Computed values

[MVS] tetragonal RhCoRu2Hf8 (space group I4/mmm): density of states within about 0.4 eV of the Fermi energy = 0.789 states/eV per atom, spin polarisation of the electronic states near the Fermi level = -4.24 %, maximum site-projected spin moment = 1.384 μB
[rev-vdW-DF2] Ti2Pt2SSe7 (space group P3m1), Te substituting for Se (site 6 of 7), 1 in 21: density of states within about 0.4 eV of the Fermi energy = 0.344 states/eV per atom
[HSE06] cubic InAg7 (space group Fm-3m), point defect Mg(In), 1 in 4: density of states within about 0.4 eV of the Fermi energy = 0.220 states/eV per atom
[r2SCAN+SOC] trigonal HfY2P3 (space group P-3m1), point defect Va(Y)^0, 24-atom cell: density of states within about 0.4 eV of the Fermi energy = 0.191 states/eV per atom
[PBEsol] tetragonal Al5Ni3Co2 (space group P4/mmm), point defect Va(Ni)^0 (site 2 of 2), 40-atom cell: density of states within about 0.4 eV of the Fermi energy = 0.505 states/eV per atom
[r2SCAN] Sc2ZnGa (space group P4/mmm): density of states within about 0.4 eV of the Fermi energy = 0.583 states/eV per atom
[optPBE-vdW] rhombohedral AlRuTi5C3 (space group R3m): density of states within about 0.4 eV of the Fermi energy = 0.478 states/eV per atom
[LDA] tetragonal Al8IrTiHf (space group I4/mmm): density of states within about 0.4 eV of the Fermi energy = 0.432 states/eV per atom
[r2SCAN] tetragonal Sn4Zn3CuBa2 (space group P-4m2), point defect He(i)^0, 30-atom cell: density of states within about 0.4 eV of the Fermi energy = 0.302 states/eV per atom
[PBEsol] orthorhombic MnY4Ge8 (space group Pmm2), point defect Mn(Ge)^0 (site 2 of 8), 26-atom cell (remark: doubtful): density of states within about 0.4 eV of the Fermi energy = 0.546 states/eV per atom, spin polarisation of the electronic states near the Fermi level = -6.39 %, net spin magnetic moment per cell = 2.22 μB, maximum site-projected spin moment = 1.820 μB
[MVS] hexagonal Pt3B (space group P6_322): density of states within about 0.4 eV of the Fermi energy = 0.353 states/eV per atom
[rVV10] triclinic W3TaS5Se3 (space group P1), point defect Br(Se) (site 3 of 3), 1 in 6: density of states within about 0.4 eV of the Fermi energy = 0.274 states/eV per atom
[r2SCAN] triclinic Ni3Co3La3As5P (space group P1), middle pair: density of states within about 0.4 eV of the Fermi energy = 0.565 states/eV per atom
[r2SCAN+SOC] Ru3Ir2Cu2Al3 (space group P-1), neutral Ir vacancy, 30-atom cell: density of states within about 0.4 eV of the Fermi energy = 0.838 states/eV per atom
[PBEsol] monoclinic CuPt4 (space group C2/m) (remark: doubtful: the average over energy may be far from the value at the Fermi level itself, and can even change the other way): density of states within about 0.4 eV of the Fermi energy = 1.099 states/eV per atom
[HSE12s] Ti6TaAlC4 (space group P-6m2), neutral Ti vacancy (site 1 of 3), 48-atom cell: density of states within about 0.4 eV of the Fermi energy = 0.398 states/eV per atom
[TM] Ag5Cu (space group P-3m1), Pt substituting for Cu, 1 in 4: density of states within about 0.4 eV of the Fermi energy = 0.276 states/eV per atom
[LDA] tetragonal Al3Y5C4 (space group P4/mbm), point defect B(C) (next to 2 Al), 12.5% B: density of states within about 0.4 eV of the Fermi energy = 0.378 states/eV per atom
[r2SCAN] hexagonal Pd6MnHf (space group P6_3/mmc), vanadium dopant on a Mn site, 1 in 4: density of states within about 0.4 eV of the Fermi energy = 0.599 states/eV per atom, spin polarisation of the electronic states near the Fermi level = 14.56 %, net spin magnetic moment per cell = 13.38 μB, maximum site-projected spin moment = 4.298 μB
[HSE06] PdAu12Ag3 (space group P4/mmm), neutral Au-on-Ag antisite (site 2 of 2), 32-atom cell: density of states within about 0.4 eV of the Fermi energy = 0.252 states/eV per atom
[WC] Sc3AuIn2 (space group P4/mmm), Sn substituting for In, 1 in 8: density of states within about 0.4 eV of the Fermi energy = 0.874 states/eV per atom
[BEEF-vdW] orthorhombic NbZrSb (space group Fmmm): density of states within about 0.4 eV of the Fermi energy = 0.567 states/eV per atom
[HSE12s] trigonal TiTa2Ba3O9 (space group P-3m1), point defect Cl(O) (next to 2 Ta), 1 in 27: density of states within about 0.4 eV of the Fermi energy = 0.224 states/eV per atom
[HSEsol] tetragonal Cu3AuCa2Ge4 (space group P-4m2): density of states within about 0.4 eV of the Fermi energy = 0.314 states/eV per atom
[PBEsol] tetragonal Al2NiRu (space group P4/mmm): density of states within about 0.4 eV of the Fermi energy = 0.283 states/eV per atom
[PBEsol] Ag4BiSb (space group F-43m), neutral Ag-on-Sb antisite, 48-atom cell: density of states within about 0.4 eV of the Fermi energy = 0.383 states/eV per atom
[vdW-DF-C09] tetragonal Sc4GeSe3 (space group I4/mmm), point defect Va(Se)^0 (site 1 of 2), 32-atom cell: density of states within about 0.4 eV of the Fermi energy = 0.447 states/eV per atom
[r2SCAN-L] tetragonal CoRuLaB2 (space group I-4m2): density of states within about 0.4 eV of the Fermi energy = 0.465 states/eV per atom
[r2SCAN] rhombohedral AlV2ScO6 (space group R3) (remark: doubtful: the run may have ended in a false, metastable or unconverged electronic or spin state): density of states within about 0.4 eV of the Fermi energy = 0.386 states/eV per atom, maximum site-projected spin moment = 1.676 μB
[HSE06] Ni4Cu3Al7 (space group Amm2), Zn substituting for Ni (site 3 of 4), 12.5% Zn: density of states within about 0.4 eV of the Fermi energy = 0.202 states/eV per atom
[optB88-vdW] Sc3MnAl3Si2 (space group P31m), Sb substituting for Si, 1 in 6 (remark: not the ground state): density of states within about 0.4 eV of the Fermi energy = 0.535 states/eV per atom, spin polarisation of the electronic states near the Fermi level = -41.66 %, maximum site-projected spin moment = 1.514 μB
[r2SCAN] hexagonal Mn6ScGe6 (space group P6/mmm): density of states within about 0.4 eV of the Fermi energy = 0.392 states/eV per atom, spin polarisation of the electronic states near the Fermi level = -17.08 %, maximum site-projected spin moment = 2.439 μB; vs measured: ordered moment = 2.12 μB (for Mn, at 1.5 K, by neutron diffraction, on a powder)